Simulation summary

Task: estimate the r²SCAN result for Cs6ZnTl6Ge6 (space group R-3m, rhombohedral).
Answer: density 5.14 g/cm³, energy above competing phases 46 meV/atom and cohesive energy 2.35 eV/atom

Task: estimate the r²SCAN result for DyMnNi4 (space group F-43m, cubic).
Answer: volume 14 Å³/atom

Task: estimate the r²SCAN result for AcCdPO (space group R-3m).
Answer: bulk modulus 82 GPa

Q: What does DD-r2SCANH with spin-orbit coupling give for CsTl3Sn4S6 (space group P21)?
A: The theoretical band gap is 1.7 eV.

Q: What does r2SCAN+rVV10 give for NaSnS2 (space group R-3m)?
A: The plasma frequency along a is 3.49 eV, the plasma frequency along b is 3.49 eV, the plasma frequency along c is 2.10 eV and the highest plasma frequency of any direction is 3.49 eV.

Task: estimate the HSE result for Zn2GeSiAs4 (space group Pc).
Answer: theoretical band gap 1.4 eV

Q: What does Boltzmann equation in PET-MAD, on a structure that the potential relaxed and DFT didn't give for spinel ZnGa2O4 (space group Fd-3m, cubic) (temperature: 300)?
A: The share of the lattice thermal conductivity that is tunnelling between modes at 300 K by the Boltzmann equation in a learned potential is 3.73 %, the share of the heat-carrying phonons' scattering that is by four-phonon collisions at 300 K by the Boltzmann equation in a learned potential is 5.1 %, the free path beyond which half of the heat is carried at 300 K by the Boltzmann equation in a learned potential is 108.8 nm, the lattice thermal conductivity along a at 300 K by the Boltzmann equation in a learned potential is 20.84 W/(m K), the lattice thermal conductivity along b at 300 K by the Boltzmann equation in a learned potential is 20.84 W/(m K) and the lattice thermal conductivity along c at 300 K by the Boltzmann equation in a learned potential is 20.84 W/(m K).
Experimentally, ZnGa2O4 (Fd-3m) has a thermal conductivity of 22.1 W/(m K) (single crystal, 295 K, laser flash diffusivity) and a thermal conductivity of 22.13 W/(m K) (spinel, single crystal, 298 K).

Task: estimate the r²SCAN result for Li12Al3Si4 (space group I-43d, cubic).
Answer: density 1.59 g/cm³, energy above competing phases 135 meV/atom, cohesive energy 2.68 eV/atom and states at Fermi level 0.30 per eV per atom

Task: estimate the r2SCAN+rVV10 result for Y4Ta20Bi4Sb7O4 (space group P2/m, monoclinic).
Answer: energy of formation -0.8 eV/atom

Q: What does r²SCAN give for CaLaIn6 (space group Fm-3m, cubic)?
A: The net moment is 0.0 μB/atom.

Q: What does r2SCAN+rVV10 give for Mg2SeS (space group P4/mmm, tetragonal)?
A: The net moment is 0.0 μB/atom.

Task: estimate the G₀W₀@r2SCAN result for Al4Si (space group R-3m, rhombohedral).
Answer: lifetime of electrons at 2 eV by G0W0 12.2 fs, inelastic mean free path of electrons at 2 eV by G0W0 18.7 nm, inelastic mean free path of electrons at 5 eV by G0W0 4.2 nm, lifetime of holes at 2 eV by G0W0 13.0 fs and inelastic mean free path of holes at 2 eV by G0W0 17.1 nm

Task: estimate the r²SCAN result for Eu2FeH6 (space group Fm-3m).
Answer: net moment 1.6 μB/atom

Task: estimate the rev-vdW-DF2 result for Y2Te7 (space group Cmcm, orthorhombic).
Answer: net moment 0.0 μB/atom

Q: What does r2SCAN+rVV10 give for AlSiP (space group P3m1, trigonal)?
A: The density is 2.34 g/cm³, the energy above competing phases is 36 meV/atom and the cohesive energy is 4.49 eV/atom.

Task: estimate the r²SCAN result for Ag3Au3In (space group R3, rhombohedral).
Answer: energy of formation -0.1 eV/atom

Task: estimate the HSE06+D3 result for Y2TeSe2 (space group Immm, orthorhombic).
Answer: theoretical least direct gap 2.45 eV, density 5.10 g/cm³ and energy above competing phases 80 meV/atom

Q: What does r2SCAN+rVV10 give for the (100) surface of BiAsSe3 (space group Pnma)?
A: The surface energy is 0.3 J/m2.

Task: estimate the r2SCAN+rVV10 result for B4ON3F (space group Cm, monoclinic).
Answer: volume 10 Å³/atom

Q: What does r²SCAN give for KTaSb2O6 (space group Pa-3, cubic)?
A: The shear modulus is 37 GPa and the Young's modulus is 95 GPa.

Task: estimate the r2SCAN with independent particles and HSE06's gap, at long wavelengths result for LaMgZnNbN4 (space group I-4, tetragonal).
Answer: long-wave birefringence by independent particles 0.068 and long-wave refractive index by independent particles 2.58

Task: estimate the Boltzmann equation in r2SCAN result for LiGaGeO4 (space group P4_122, tetragonal) (temperature: 300).
Answer: mean lattice thermal conductivity at 300 K by the Boltzmann equation in r2SCAN 13.29 W/(m K), lattice thermal conductivity in r2SCAN at 300 K in the worst direction 13.1 W/(m K), ratio of the best direction's lattice thermal conductivity to the worst's at 300 K by the Boltzmann equation in r2SCAN 1.03, mean width of the phonons, as a share of their frequency, at 300 K by the Boltzmann equation in r2SCAN 1.45 % and share of the lattice thermal conductivity that is tunnelling between modes at 300 K by the Boltzmann equation in r2SCAN 3.90 %

Task: estimate the r2SCAN+U result for Cu3PdO4 (space group Cmmm, orthorhombic) (temperature: 300).
Answer: share of the heat-carrying phonons' scattering that is by four-phonon collisions at 300 K by the Boltzmann equation in r2SCAN+U 7.8 %, free path beyond which half of the heat is carried at 300 K by the Boltzmann equation in r2SCAN+U 125.1 nm and rise in the lattice thermal conductivity in r2SCAN+U at 300 K with one isotope of each element 4.8 %

Q: What does r²SCAN give for the (011) facet of Rb5Ge2H4 (space group P-1, triclinic)?
A: The work function is 2.0 eV.